At the r²SCAN level, TlAgTe (#62) shows an average volume per atom of 28 Å3/atom. Experiment gives it a volume of 27.44 Å³/atom (diffraction).